1. CsCl-type ScRu, -0.75% equibiaxial strain in (001): DFT-PBE calculated band gap 0.0 eV
2. tetragonal NaAuRe₂O₈ (I4̄, tetragonal): DFT-HSE06 calculated smallest direct gap 2.582 eV
3. epsilon-Cu₃Sn (Pmmn, orthorhombic): DFT-r2SCAN N(E) within ~0.2 eV of EF 0.256 states/eV per atom
4. layered LiTiO₂: MACE-MPA-0 (machine-learned potential) mean atomic volume 9 A^3/atom
5. orthorhombic AlB₃N₄ (Imm2, orthorhombic), at a pressure of 1 GPa: PBE0@PBE calculated band gap 4.5 eV
6. monoclinic AgCuGeTe₃ (Cm, monoclinic): DFT-PBE mean atomic volume 30 A^3/atom
7. monoclinic Pt₃Al₄ (C2/m, monoclinic), fixed Ni₃Al₄ cell: DFT-PBE N(E) within ~0.2 eV of EF 0.314 states/eV per atom
8. rock salt yttrium arsenide (Fm3̄m, cubic): WC N(E) within ~0.2 eV of EF 0.115 states/eV per atom
9. PtCoAl4 (P4/mmm): DFT-r2SCAN lowest zone-centre optic mode frequency (negative when imaginary) 112.1 cm^-1
10. rhombohedral Ca₃Ni₇B₂ (R3̄m, rhombohedral): DFT-PBE net magnetic moment μ 0.0 μB per atom
11. orthorhombic ordered LiTa₀.₅Nb₀.₅O₃ (Amm2, orthorhombic): DFT-HSE06 calculated band gap 4.9 eV
12. tetragonal GaSb (gallium antimonide) (I4̄m2, tetragonal): DFT-PBEsol (remark: without LO-TO splitting) ω_max(Γ) 148 cm^-1 [experiment: GaSb (F-43m): highest zone-centre phonon 226 cm⁻¹ (by Raman scattering, on a bulk sample)]
13. hexagonal AuCd (P6̄m2, hexagonal): DFT-PBE calculated band gap 0.0 eV
14. orthorhombic platinum silicide (Pnma, orthorhombic), -1.5% equibiaxial strain in (010): MACE-MPA-0 (machine-learned potential) total energy per atom referenced to zero strain 5.349 meV per atom, ⟨σ∥⟩ (tension positive) -3.779 GPa
15. rhombohedral ordered AlIn₀.₅Ga₀.₅O₃ (R3, rhombohedral), at a pressure of 4 GPa: LAK (remark: doubtful: the cell isn't fully relaxed) effective mass of electrons 0.32 m_e
16. NaFeF3 (Cmcm), +1% biaxial strain in the (010) plane: MACE-MPA-0 (machine-learned potential) total energy per atom referenced to zero strain 0.735 meV per atom, ⟨σ∥⟩ (tension positive) 0.913 GPa
17. monoclinic ordered Ga₀.₂₅Al₀.₇₅N (Cm, monoclinic), +1% equibiaxial strain in (001): DFT-r2SCAN effective mass of electrons 0.28 m_e
18. orthorhombic PtPdSi₂ (Pmn2₁, orthorhombic): DFT-PBEsol N(E) within ~0.2 eV of EF 0.272 states/eV per atom
19. trigonal PbBi₄Te₇ (P3̄m1, trigonal): PBE+D3(BJ) lattice constant a 4.416 Å, length of lattice vector c 23.93 Å, calculated density 7.957 g/cm³, average nearest-neighbor distance 3.121 Å [experiment: a = 4.426, c = 23.892 Å (kochkarite), density 7.94 g/cm³ (kochkarite, measured specific gravity, natural mineral)]
20. SrAl2TiO6 (P4/mmm): DFT-PBEsol harmonic average of the effective mass of holes over crystal directions 0.618 m_e, polycrystalline shear modulus in the Voigt-Reuss-Hill approximation 128.4 GPa, polycrystalline Young's modulus (Hill) 316.8 GPa, C11 364.4 GPa, C12 142.2 GPa
21. wurtzite indium arsenide: GFN1-xTB (tight binding) polycrystalline shear modulus in the Voigt-Reuss-Hill approximation 14.08 GPa, polycrystalline Young's modulus (Hill) 38.81 GPa, C11 72.21 GPa, C12 45.84 GPa, C13 37.92 GPa, C33 90.84 GPa [experiment: InAs (F-43m): shear modulus 29.5 GPa (isotropic average of measured elastic constants), Young's modulus 74 GPa]
22. orthorhombic Sr₂SnS₄ (Ama2, orthorhombic), +2.4% equibiaxial strain in (010): HSE06@PBE calculated smallest direct gap 3.386 eV
23. TiN (titanium nitride), shear strain of +5.4% between the [110] and [001] directions: PET-OMAD-S (machine-learned potential) total energy per atom referenced to zero strain 10.79 meV per atom, τ_shear 6.713 GPa
24. rhombohedral ordered In₀.₅Ga₀.₅P₀.₅Sb₀.₅ (R3m, rhombohedral): PW91 mean atomic volume 29 A^3/atom
25. tetragonal HfTa₂C₃ (I4/mmm, tetragonal): MACE-MPA-0 (machine-learned potential) (remark: without LO-TO splitting) ω_max(Γ) 640 cm^-1
26. monoclinic PtNiGeSi (P2₁/m, monoclinic): DFT-PBEsol mean atomic volume 14 A^3/atom
27. tetragonal RbScRu₂O₆ (I4̄2m, tetragonal): DFT-PBE (remark: doubtful: it includes the strain energy of another functional's geometry) ΔHf -1.5 eV/atom
28. Ba3Zr2SnO9 (P4/mmm), at 4 GPa: MS2 effective mass of electrons 0.45 m_e
29. monoclinic NiSnNb₂O₈ (C2/m, monoclinic), +0.5% equibiaxial strain in (001): DFT-PBE net magnetic moment μ 0.2 μB per atom
30. orthorhombic HfSn₂GeO₈ (Cmm2, orthorhombic), [100] axis strained uniaxially by -1.5%: MACE-MPA-0 (machine-learned potential) mean atomic volume 12 A^3/atom
31. monoclinic GaB₅N₃Sb₃ (C2, monoclinic): PBE+D3(BJ) effective mass of electrons 0.54 m_e
32. NiZn (R-3m): MACE-MPA-0 (machine-learned potential) mean atomic volume 12 A^3/atom [experiment: NiZn (Pm-3m): volume 12.30 Å³/atom (diffraction)]